[r2SCAN] AuCu3-type YSn3 (Pm-3m): cell volume per atom = 25.9 Å3/atom
[rigid-ion Morse (force field)] rock-salt CaO (Fm3̄m), P = 9 GPa: cell volume per atom = 12.8 Å3/atom [experimental value: CaO (Fm-3m) at ambient pressure: volume 13.92 Å³/atom (300 K, diffraction)]